Computed values

Formula	Space group	Case	Method	Result	measured
MnVC2	P-6m2	-1% [0001] uniaxial strain	DFT (PBEsol)	lattice parameter a 2.692 Å; c-axis lattice parameter 5.231 Å; mass density 6.571 g/cm3; average distance from each atom to its closest neighbor 2.004 Å; shortest center-to-vertex distance in the Mn coordination polyhedron 1.977 Å; longest Mn bond length in the first coordination shell 1.977 Å	-
ordered Sn0.5Si0.5C	P-4m2	(110) in-plane biaxial strain of -1.5%	DFT (PBEsol)	lattice parameter a 3.300 Å; c-axis lattice parameter 4.648 Å; mass density 5.605 g/cm3; average distance from each atom to its closest neighbor 1.970 Å; shortest center-to-vertex distance in the Si coordination polyhedron 1.917 Å; longest Si bond length in the first coordination shell 1.917 Å	-
Ba2TiSnO6	P4/mmm	+3% biaxial strain in the (001) plane	DFT (PBEsol)	lattice parameter a 4.189 Å; c-axis lattice parameter 7.953 Å; mass density 6.391 g/cm3; average distance from each atom to its closest neighbor 2.187 Å; shortest center-to-vertex distance in the Ti coordination polyhedron 1.913 Å; longest Ti bond length in the first coordination shell 2.095 Å	-
RuNiAl2	P4/mmm	(001) in-plane biaxial strain of -3%	DFT (PBEsol)	lattice parameter a 2.882 Å; c-axis lattice parameter 5.823 Å; mass density 7.336 g/cm3; average distance from each atom to its closest neighbor 2.498 Å; shortest center-to-vertex distance in the Ru coordination polyhedron 2.517 Å; longest Ru bond length in the first coordination shell 2.912 Å	-
MgZnSiO4	C2/m	-3% [010] uniaxial strain	r2SCAN meta-GGA	lattice parameter a 10.50 Å; cell length b 5.765 Å; c-axis lattice parameter 4.817 Å; mass density 4.142 g/cm3; average distance from each atom to its closest neighbor 1.763 Å; shortest center-to-vertex distance in the O coordination polyhedron 1.616 Å	-
PbSn4SeTe4	I4/mmm	(001) in-plane biaxial strain of +2%	DFT (PBEsol)	lattice parameter a 4.507 Å; c-axis lattice parameter 31.22 Å; mass density 6.657 g/cm3; average distance from each atom to its closest neighbor 3.091 Å; shortest center-to-vertex distance in the Se coordination polyhedron 2.993 Å; longest Se bond length in the first coordination shell 3.187 Å	-
MgGeSn4O6	P4mm	at 3 GPa	rev-vdW-DF2	lattice parameter a 3.820 Å; c-axis lattice parameter 12.77 Å; mass density 5.951 g/cm3; average distance from each atom to its closest neighbor 2.136 Å; shortest center-to-vertex distance in the O coordination polyhedron 1.967 Å; longest O bond length in the first coordination shell 2.248 Å	-
Sr3CoNiO6	R-3c	-	PBE+U	lattice parameter a 9.600 Å; c-axis lattice parameter 10.84 Å	-
WMo3Se2Te6	P3m1	-1.5% [0001] uniaxial strain	rVV10	lattice parameter a 3.540 Å; c-axis lattice parameter 27.55 Å; mass density 7.748 g/cm3; average distance from each atom to its closest neighbor 2.704 Å; shortest center-to-vertex distance in the W coordination polyhedron 2.605 Å; longest W bond length in the first coordination shell 2.763 Å	-
ordered MoS0.5Se1.5	Imm2	-	r2SCAN+D3(BJ)	lattice parameter a 3.268 Å; cell length b 25.72 Å; c-axis lattice parameter 5.658 Å; mass density 6.437 g/cm3; average distance from each atom to its closest neighbor 2.483 Å; shortest center-to-vertex distance in the S coordination polyhedron 2.403 Å	-
B2 TiPd	-	-	DFT (PBE)	lattice parameter a 3.174 Å; mass density 8.013 g/cm3; average distance from each atom to its closest neighbor 2.749 Å	a = 3.18 Å (diffraction)
GeBiSbSe4	-	nanosheet	DFT (PBEsol)	lattice parameter a 3.991 Å; average distance from each atom to its closest neighbor 2.780 Å; out-of-plane distance between the outermost atoms 10.36 Å; shortest center-to-vertex distance in the Bi coordination polyhedron 2.849 Å; longest Bi bond length in the first coordination shell 3.035 Å	-
Ti8C5	R-3m	-	r2SCAN meta-GGA	lattice parameter a 6.128 Å; c-axis lattice parameter 14.86 Å; mass density 4.566 g/cm3; average distance from each atom to its closest neighbor 2.114 Å; shortest center-to-vertex distance in the C coordination polyhedron 2.104 Å; longest C bond length in the first coordination shell 2.164 Å	a = 6.115, c = 14.9 Å (trigonal ordered)
LiIrIn2	Fm-3m	-	DFT (PBEsol)	lattice parameter a 6.439 Å; mass density 10.67 g/cm3; average distance from each atom to its closest neighbor 2.788 Å	a = 6.464 Å (diffraction)
ordered Mg0.5Zn0.5O	R-3m	(0001) in-plane biaxial strain of +0.75%	DFT (PBE)	lattice parameter a 3.060 Å; c-axis lattice parameter 29.60 Å; mass density 5.051 g/cm3; average distance from each atom to its closest neighbor 2.145 Å; shortest center-to-vertex distance in the Zn coordination polyhedron 2.167 Å; longest Zn bond length in the first coordination shell 2.177 Å	-
HfSnS4	P-3m1	-	PBE+D3(BJ)	lattice parameter a 3.631 Å; c-axis lattice parameter 11.58 Å; mass density 5.344 g/cm3; average distance from each atom to its closest neighbor 2.558 Å; shortest center-to-vertex distance in the Hf coordination polyhedron 2.543 Å; longest Hf bond length in the first coordination shell 2.543 Å	-
WTi3O8	C2/m	+1% biaxial strain in the (001) plane	r2SCAN meta-GGA	lattice parameter a 9.412 Å; cell length b 6.007 Å; c-axis lattice parameter 4.594 Å; mass density 5.825 g/cm3; average distance from each atom to its closest neighbor 1.973 Å; shortest center-to-vertex distance in the W coordination polyhedron 1.961 Å	-
NiSnAs2	R3m	-	DFT (PBE)	lattice parameter a 3.988 Å; c-axis lattice parameter 20.47 Å; mass density 5.781 g/cm3; average distance from each atom to its closest neighbor 2.412 Å; shortest center-to-vertex distance in the Ni coordination polyhedron 2.316 Å; longest Ni bond length in the first coordination shell 2.351 Å	-
Ge2SiC	R3m	-	DFT-LDA	lattice parameter a 3.529 Å; c-axis lattice parameter 17.65 Å; mass density 4.850 g/cm3; average distance from each atom to its closest neighbor 2.037 Å	-
CdZn3S3Se	P3m1	(0001) in-plane biaxial strain of +4.5%	DFT (PBEsol)	lattice parameter a 4.085 Å; c-axis lattice parameter 12.53 Å; mass density 4.436 g/cm3; average distance from each atom to its closest neighbor 2.393 Å; shortest center-to-vertex distance in the S coordination polyhedron 2.324 Å; longest S bond length in the first coordination shell 2.530 Å	-
Ti3VSi2Ge2	Pmmm	(001) in-plane biaxial strain of -0.8%	r2SCAN meta-GGA	lattice parameter a 3.551 Å; cell length b 4.402 Å; c-axis lattice parameter 7.521 Å; mass density 5.593 g/cm3; average distance from each atom to its closest neighbor 2.574 Å; shortest center-to-vertex distance in the V coordination polyhedron 2.551 Å	-
ordered GaP0.6As0.4	R3m	-	DFT (PBE)	lattice parameter a 3.960 Å; c-axis lattice parameter 48.51 Å; mass density 4.471 g/cm3; average distance from each atom to its closest neighbor 2.407 Å; shortest center-to-vertex distance in the Ga coordination polyhedron 2.383 Å; longest Ga bond length in the first coordination shell 2.484 Å	-
VSn3S6Se2	P2/m	-	PBE+D3(BJ)	lattice parameter a 6.393 Å; cell length b 3.581 Å; c-axis lattice parameter 11.53 Å; mass density 4.766 g/cm3; average distance from each atom to its closest neighbor 2.522 Å; interaxial angle β in the conventional cell 90.76 deg	-
CoMnO3	R-3	-	PBE+U	lattice parameter a 5.002 Å; c-axis lattice parameter 13.86 Å	a = 4.933, c = 13.71 Å (ilmenite, 298 K)
InAgF2Cl2	P4mm	at 1 GPa	PBE+D3(BJ)	lattice parameter a 3.683 Å; c-axis lattice parameter 7.754 Å; mass density 5.236 g/cm3; average distance from each atom to its closest neighbor 2.424 Å; shortest center-to-vertex distance in the F coordination polyhedron 2.115 Å; longest F bond length in the first coordination shell 2.115 Å	-
GeSiO4	Cmmm	+1% uniaxial strain along [100]	DFT (PBE)	lattice parameter a 6.187 Å; cell length b 6.210 Å; c-axis lattice parameter 2.791 Å; mass density 5.101 g/cm3; average distance from each atom to its closest neighbor 1.829 Å; shortest center-to-vertex distance in the O coordination polyhedron 1.805 Å	-
In3PAsSb	Pm	-	DFT (PBE)	lattice parameter a 7.671 Å; cell length b 4.424 Å; c-axis lattice parameter 10.86 Å; mass density 5.156 g/cm3; average distance from each atom to its closest neighbor 2.664 Å; interaxial angle β in the conventional cell 90.00 deg	-
In3Al2As2Sb3	Imm2	-	DFT (PBE)	lattice parameter a 4.435 Å; cell length b 4.457 Å; c-axis lattice parameter 31.43 Å; mass density 4.883 g/cm3; average distance from each atom to its closest neighbor 2.671 Å; shortest center-to-vertex distance in the In coordination polyhedron 2.695 Å	-
GaAl2P3	I-4m2	-	DFT (PBEsol)	lattice parameter a 3.865 Å; c-axis lattice parameter 16.36 Å; mass density 2.945 g/cm3; average distance from each atom to its closest neighbor 2.364 Å	-
CdAl2Se2Te2	C2	+3% biaxial strain in the (001) plane	DFT (PBEsol)	lattice parameter a 8.552 Å; cell length b 11.49 Å; c-axis lattice parameter 5.943 Å; mass density 4.622 g/cm3; average distance from each atom to its closest neighbor 2.531 Å; shortest center-to-vertex distance in the Al coordination polyhedron 2.428 Å	-
Mg4Dy6PdNi12	Im-3m	-	DFT (PBE)	lattice parameter a 9.146 Å	-
anatase TiO2	I41/amd	-1% biaxial strain in the (110) plane	DFT (PBEsol)	lattice parameter a 3.775 Å; c-axis lattice parameter 9.468 Å; mass density 3.932 g/cm3; average distance from each atom to its closest neighbor 1.928 Å; shortest center-to-vertex distance in the O coordination polyhedron 1.928 Å; longest O bond length in the first coordination shell 1.977 Å	unstrained TiO2 (I41/amd): a = 3.771, c = 9.43 Å (diffraction); unstrained TiO2 (anatase, I41/amd): density 3.9 g/cm³